First-principles data

tetragonal LaCuOTe (P4/nmm) was studied in MACE-MPA-0+D3(BJ) (machine-learned potential), where its volume equals 20 Å³/atom.
orthorhombic ordered Sr3Sn0.5Ge0.5O (Imm2) was studied in hybrid DFT (HSE06), where its calculated band gap equals 0.4 eV.
Within DFT-LDA, hexagonal ordered W0.5Mo0.5AsI (P-6m2) (cell parameters taken from WMoP2I2) is found to have a density of states within about 0.2 eV of the Fermi level of 0.644 states/eV per atom.
As measured, unstrained GaFeO3 (Pc2_1n, Pna21) has an ordered moment of 4.5 μB (for Fe, Fe2 site). Within DFT (PBE), GaFeO3 (R32) (-2.4% biaxial strain in the (11-20) plane) (remark: not the ground state) is found to have a largest spin moment on one atom of 4.016 μB, an energy relative to the unstrained cell of 12.01 meV/atom and a mean in-plane stress, positive in tension of -7.657 GPa.
Within DFT (PBEsol), Ba2TiVS6 (P-3m1) (+2% biaxial strain in the (0001) plane) is found to have a largest spin moment on one atom of 0.194 μB.
Within DFT (PBEsol), ZrTiMo2Si4 (Pmm2) is found to have a formation energy of -0.4 eV/atom.
Within DFT (PBE), orthorhombic ordered Sr0.5Ca0.5ZrO3 (Cmmm) is found to have an electron effective mass of 0.55 m_e.
In the lab, KBiS2 (R-3m) shows a volume of 27.18 Å³/atom (293 K, diffraction). β-KBiS2 was studied in DFT (PBEsol), where its volume equals 27 Å³/atom.
Within DFT (PBEsol), Hf3Si3N8 (Pm) (remark: doubtful) is found to have a hole mass (harmonic mean over directions) of 1.549 m_e.
orthorhombic Ca3Gd2In2Sb6 (Pbam) was studied in PBE+U, where its magnetic moment equals 0.0 μB/atom.
Within HSE06@PBE, orthorhombic ordered In0.25Ga0.25Al0.5P (Pmm2) is found to have a calculated smallest direct gap of 2.280 eV.
Within MACE-MPA-0 (machine-learned potential), tetragonal Pt2CuAl6 (I4/mmm) (remark: without LO-TO splitting) is found to have a highest zone-center phonon of 297 cm-1.
Pt3NiV2Si2 (Pm) was studied in DFT (PBEsol), where its density of states within about 0.2 eV of the Fermi level equals 0.789 states/eV per atom, its spin polarisation near the Fermi level equals 6.68 % and its largest spin moment on one atom equals 0.674 μB.
trigonal ordered Mg0.5Zn0.5S0.5Se0.5 (P3m1) was studied in DFT-LDA, where its calculated band gap equals 1.6 eV.
cubic Zr3N4 (Fd-3m) was studied in DFT (PBEsol) (remark: doubtful), where its elastic constant C12 equals 175.9 GPa, its Poisson's ratio (Hill average) equals 0.328 and its longitudinal speed of sound in a polycrystal equals 7.508 km/s.
PbSnS2 (Pmn21) was studied in rev-vdW-DF2, where its volume equals 25 Å³/atom.
tetragonal Cu2SiO4 (I4_1/amd) was studied in DFT (PBEsol), where its lattice constant a equals 5.396 Å, its lattice constant c equals 10.15 Å, its density equals 4.926 g/cm³, its mean distance to the nearest neighbour equals 1.727 Å, its shortest distance from O to its first shell of neighbours equals 1.648 Å and its longest distance from O to its first shell of neighbours equals 1.648 Å.
Within DFT (PBE), ZnSnO3 (C2/m) is found to have a formation energy of -1.5 eV/atom.
Within DFT (PBEsol), orthorhombic Fe2Ga (Cmmm) (pressure: 6 GPa) is found to have a longest distance from Ga to its first shell of neighbours of 2.622 Å and a change in volume of -3.243 %.
triclinic CHfSiO6 (P1) (biaxially strained by +2% in the (100) plane) was studied in DFT (PBE), where its calculated band gap equals 4.7 eV.
Within PBE0, hexagonal InAlO3 (P6_3/mmc) is found to have a calculated band gap of 4.5 eV.
tetragonal CdSnTe2 (P4mm) was studied in DFT (PBE), where its density of states within about 0.2 eV of the Fermi level equals 0.388 states/eV per atom.
Within DFT (PBEsol), rhombohedral AsNi2SbO6 (R3m) (cell parameters taken from AsMn2SbO6) is found to have a magnetic moment of 0.2 μB/atom.
Experiment gives ZnTe (F-43m) a volume of 28.22 Å³/atom (diffraction). ZnTe was studied in bond-order (force field), where its volume equals 27 Å³/atom.